First-principles data

Compound & Symmetry & Case & Method & Remark & Result & expt. \\
\hline
ErSeBr & Pmmn, orthorhombic & - & PET-OMat-S+D3(BJ) (machine-learned potential) & not the ground state & cell volume per atom 30 Å³ per atom & - \\
CuPt & C2/m, monoclinic & - & r2SCAN & - & cell volume per atom 14 Å³ per atom & - \\
Ca3LuNP2 & Immm & - & r2SCAN & - & m_h* (harmonic average over directions) 0.267 m_e & - \\
ordered Sn0.5Si0.3Ge0.2 & Cm, monoclinic & - & r2SCAN & - & a 22.22 Å; b 4.250 Å; lattice parameter c 6.081 Å; density 4.941 g/cm3; ⟨d_NN⟩ 2.530 Å; conventional-cell β 105.6 degrees & - \\
W2NbSe4Te2 & P3m1, trigonal & - & HSE06 & - & average DOS within approximately ±0.2 eV of the Fermi level 0.412 states/eV per atom & - \\
Ag3TeS3F & R3m, rhombohedral & - & r2SCAN & - & θ_D^el 111.8 K & - \\
La2Sc3LuO9 & P3m1 & - & SevenNet-0 (machine-learned potential) & without LO-TO splitting & ω_max(Γ) 677 cm-1 & - \\
Sc7Ge2Te2 & Imm2, orthorhombic & - & r2SCAN & - & average DOS within approximately ±0.4 eV of the Fermi level 0.883 states/eV per atom & - \\
Ga2Mn2S5 & P-3m1, trigonal & spins ferromagnetic & HSE06 & - & calculated band-gap energy 1.1 eV & Ga2Mn2S5 (P-3m1): band gap = 1.58 eV (powder, diffuse reflectance) \\
Ge10SiC & Cm, monoclinic & at 2 GPa & r2SCAN & - & a 14.28 Å; b 3.824 Å; lattice parameter c 9.180 Å; density 5.286 g/cm3; ⟨d_NN⟩ 2.273 Å; distance from carbon to the closest atom in its first coordination shell 2.049 Å & - \\
Al3Cu2Co & P-3m1, trigonal & on the lattice of PtCu2Al3 & PBEsol+DMFT & - & largest long-lived d-shell local moment in the paramagnetic state 0.145 μB; maximum equal-time d-shell moment 1.323 μB; ratio of the quasiparticle effective mass to the band mass 1.217 & - \\
Mn2Ge & P63/mmc, hexagonal & spins alternating (11-20) planes & HSE06 & - & net magnetization 0.0 μ_B/atom & - \\
Hf2Ba3S7 & I4/mmm, tetragonal & - & MS1 & - & calculated direct band gap 1.337 eV & - \\
FePt & R-3m & - & SCAN+rVV10 & - & E_f -0.3 eV atom⁻¹ & FePt (P4/mmm): formation enthalpy = -45.9 kJ/mol (give or take 0.02) \\
ordered MoReS3.5Se0.5 & P3m1, trigonal & at 0.5 GPa & HSE06+D3(BJ) & - & average DOS within approximately ±0.4 eV of the Fermi level 0.370 states/eV per atom & - \\
TiHf2SSe5 & P3m1, trigonal & - & vdW-DF3-opt1 & doubtful: it includes the strain energy of another functional's geometry & E_f -1.3 eV atom⁻¹ & - \\
WSSe & P3m1, trigonal & -0.75% biaxial strain in the (0001) plane & rev-vdW-DF2 & doubtful & m_h* (harmonic average over directions) 0.969 m_e & - \\
AlNiRu & P3m1, trigonal & - & LDA & - & calculated band-gap energy 0.0 eV & - \\
PdPtSi2 & P21/m, monoclinic & -2% biaxial strain in the (100) plane & optB88-vdW & - & average DOS within approximately ±0.2 eV of the Fermi level 0.252 states/eV per atom; strain energy 9.595 meV/atom; average in-plane stress (tensile positive) -4.874 GPa & - \\
Cu3SbSe4 & I-42m & - & optB88-vdW & - & average DOS within approximately ±0.2 eV of the Fermi level 0.308 states/eV per atom & - \\
Rh2TaMg & Fm-3m, cubic & - & PET-OMat-S (machine-learned potential) & - & E_f -0.6 eV atom⁻¹ & - \\
4H-Ag & P63/mmc, hexagonal & - & r2SCAN & - & cell volume per atom 17 Å³ per atom & volume = 18.04 Å³/atom (diffraction) \\
C4H8N2O2Se & P-1, triclinic & +1.5% uniaxial strain along [010] & LDA & doubtful & m_h* (harmonic average over directions) 3.801 m_e & - \\
VMoPt8 & P4/m & - & r2SCAN & - & density 18.92 g/cm3; ⟨d_NN⟩ 2.728 Å; a 6.211 Å; lattice parameter c 3.884 Å; average nearest-neighbor distance at the 12-coordinate Pt site 2.771 Å & - \\